* TiSiC2 in P63mc: GGA-PBEsol (remark: doubtful) static dielectric constant 24
* hexalithium uranate in #166, +2% biaxial strain in the (0001) plane: GGA-PBEsol static dielectric constant 7
* Cu₂AlGaO₄ in #166: r2SCAN+D3(BJ)-ATM static dielectric constant 9
* Ba₂AlSbO₆ in #225: GGA-PBEsol static dielectric constant 17
* alpha-lithium nitride, -1.2% biaxial strain in the (0001) plane: GGA-PBEsol static dielectric constant 11; vs experimental value: unstrained Li3N (P6/mmm): static permittivity 10.5 (in the basal plane, infrared reflectivity)
* Mg₂GeSiO₆ in #9: GGA-PBEsol static dielectric constant 8
* ScHfTaO₆ in #163: GGA-PBEsol static dielectric constant 33
* calcium diphosphate in #12: r2SCAN meta-GGA static dielectric constant 7; vs experimental value: Ca2P2O7 (α, P21/c): static permittivity 7.8 (ceramic, microwave frequency)
* BeZnTe₂ in #115: GGA-PBEsol static dielectric constant 10
* Li₂ZnTi₃O₈ in #198, -1.6% biaxial strain in the (001) plane: r2SCAN meta-GGA static dielectric constant 27; vs experimental value: unstrained Li2ZnTi3O8 (alloy, P4332): static permittivity 25.6 (microwave dielectric measurement)
* Sr₂CaO₂I₂ in #12: GGA-PBEsol static dielectric constant 9
* magnesium scandium sulfide in #227: GGA-PBEsol static dielectric constant 16
* KNaPo in #129: GGA-PBEsol (remark: doubtful) static dielectric constant 10
* gallium vanadate in #141: GGA-PBEsol static dielectric constant 12
* stishovite (SiO2) in P42/mnm: GGA-PBEsol static dielectric constant 11; vs experimental value: SiO2 (amorphous, fused silica): static permittivity 4 (DC)
* LuSb₂O₄Cl in #123: GGA-PBEsol (remark: doubtful) static dielectric constant 33
* Mg8SeTe7 in Pmm2: GGA-PBEsol static dielectric constant 8
* Cs2Na2HgSb2 in R-3m: GGA-PBEsol (remark: doubtful) static dielectric constant 9
* B₂PAs in #160: GGA-PBEsol static dielectric constant 10
* Ga2Al2PSb3 in C2: GGA-PBEsol (remark: doubtful) static dielectric constant 15
* anatase (titanium dioxide), -3% biaxial strain in the (001) plane: GGA-PBEsol static dielectric constant 32; vs experimental value: unstrained TiO2 (anatase, I41/amd): static permittivity 31 (average over directions)
* vacancy-ordered double perovskite rubidium hexachloroplatinate: r2SCAN meta-GGA static dielectric constant 6
* SrPdBr6 in R-3: GGA-PBEsol (remark: doubtful) static dielectric constant 11
* CaTiIrAl in #216: GGA-PBEsol (remark: doubtful) static dielectric constant 46
* Rb₂KNF₆ in #225: GGA-PBEsol static dielectric constant 48
* Mg₂CdZnO₄ in #6, +0.8% uniaxial strain along [100]: GGA-PBEsol static dielectric constant 8
* sodium hexafluoroantimonate in #225: GGA-PBEsol static dielectric constant 3
* GaAl₃As₄ in #160, -3% biaxial strain in the (0001) plane: GGA-PBEsol static dielectric constant 12
* CsRbH₂ in #123: GGA-PBEsol static dielectric constant 13
* LiGeBiSe₃ in #156: DFT-LDA (remark: doubtful) static dielectric constant 83
* SrCu₂S₂ in #139: GGA-PBEsol (remark: doubtful) static dielectric constant 24
* NaLiTa₂S₄ in #164: GGA-PBEsol static dielectric constant 13